Calculated properties

ordered Sn0.2Ge0.8 (space group Cm, No. 8), point defect P_Sn (site 1 of 2), sublattice concentration 1/6 by PBE+D3(BJ) (remark: doubtful: it includes the strain energy of another functional's geometry) → substitution energy E_sub 0.2 eV
FeTi2S4(001) (space group C2/m, No. 12), 5.0 Å thick layer by r²SCAN (remark: doubtful) → work function 5.2 eV
HfZr3N4 (space group Cmmm) by GGA-PBE → lattice constant a 6.485 Å, b-axis length 9.169 Å, length of lattice vector c 3.239 Å, crystal density 8.762 g/cm³, average nearest-neighbor distance 2.276 Å, N–neighbour distance averaged over the 6 closest atoms 2.292 Å
monoclinic ZnWO4 by MACE-MPA-0 (machine-learned potential) → V/N 12 A^3/atom; vs experiment: volume = 11.07 Å³/atom (293 K, diffraction)
TiNbN2(001) (space group I4_1/amd, No. 141), 8.6 Å thick layer by r²SCAN → E_surf 1.4 J/m^2
BiSb3Se3Te3 (space group P1, No. 1), point defect V_Te^{0} (site 3 of 3), 30-atom host supercell, chemical potentials taken from the elemental phases by PET-MAD-S 1.6 (machine-learned potential) (remark: doubtful: it includes the strain energy of another functional's geometry) → defect formation enthalpy ΔHf 1.4 eV
AlTaO4 (space group C2/m), (001) surface, 12.3 Å film by GGA-PBE (remark: doubtful: it includes the strain energy of another functional's geometry) → E_surf 0.7 J/m^2
GaAuS3 (space group Cc, No. 9) by PET-MAD-S 1.6 (machine-learned potential) → VRH shear modulus G 19.90 GPa, Young's modulus (Voigt–Reuss–Hill average) 49.31 GPa, highest Γ-point phonon frequency of the simulation cell 353.2 cm^-1, ν (Hill average) 0.239, polycrystalline longitudinal elastic wave velocity vl 3.236 km/s, transverse acoustic velocity vT in polycrystalline form 1.895 km/s
TaNbC2 (space group P-6m2), (11-20) surface, 4.5 Å film by GGA-PBEsol → E_surf 2.8 J/m^2
HfZrSi2 (space group P21/m), (010) surface, 7.6 Å film by GGA-PBE → average nearest-neighbor distance 2.551 Å, film thickness measured between the outermost atomic centers 5.824 Å, minimum distance between any two atoms 2.412 Å
KFeF3 (space group I4/mcm, No. 140), point defect V_K^{0}, periodic cell with 30 atoms by HSE → net spin magnetisation per cell 25 Bohr magnetons, largest on-site spin moment 3.618 Bohr magnetons
SnZnSSe (space group R3m, No. 160), isolated sheet, 1L by HSE06@PBE → calculated band-gap energy 2.4 eV
wurtzite AlN (space group P63mc), (11-20) surface, 6.2 Å film by LDA → calculated lowest direct band-gap energy E_dir 2.889 eV; vs experiment: bulk AlN (wurtzite, P63mc): band gap = 6.2 eV (298 K)
rutile-type MnF2, point defect Cr_Mn, sublattice concentration 1/8 by GGA-PBEsol → net spin magnetisation per cell 1 Bohr magnetons, largest on-site spin moment 4.518 Bohr magnetons
CaMnFeP2(100) (space group I-4m2, No. 119), 5.7 Å thick layer by GGA-PBEsol (remark: doubtful) → mean density of states in a window of roughly ±0.2 eV centred on EF 1.294 states/eV per atom
trigonal Se (space group P3121), Sb substituting for Se, 1 in 27 by r²SCAN+D4 (remark: doubtful: it includes the strain energy of another functional's geometry) → substitution energy E_sub 0.3 eV
FeCo(010) (space group Cmmm, No. 65), 12.1 Å thick layer by GGA-PBE → work function 4.8 eV
GeSi4C (space group Cm, No. 8) by PET-MAD-S 1.6 (machine-learned potential) → V/N 17 A^3/atom
InS (space group P63/mmc), sheet, 3 layers by PBE+D3 → EA 5.0 eV
ordered Sn0.5Ge0.5Sb2Te4 (space group Cm, No. 8), isolated sheet, 1L by MACE-MPA-0+D3(BJ) (machine-learned potential) → cleavage energy 0.5 J/m^2
B3P2N (space group Cmc2_1, No. 36), point defect S_N, sublattice concentration 1/8 by GGA-PBEsol → lattice constant a 9.058 Å, b-axis length 5.174 Å, length of lattice vector c 4.949 Å, average distance from the dopant site to its 4 nearest neighbors 1.884 Å, volume change per atom 2.396 %
ZrSnSe4(110) (space group Imma, No. 74), 8.2 Å thick layer by GGA-PBE → ionization potential 5.9 eV
Na2Se2S (space group Cmc2_1, No. 36) by GGA-PBEsol → direction-averaged hole mass mh (harmonic mean) 0.362 mₑ, mixing enthalpy with respect to Cmc21 Na2S3 and Cmc21 Na2Se3 31.75 meV/atom
Sc4AlInN6(010) (space group Pmmn, No. 59), 9.4 Å thick layer by optB88-vdW → EA 2.7 eV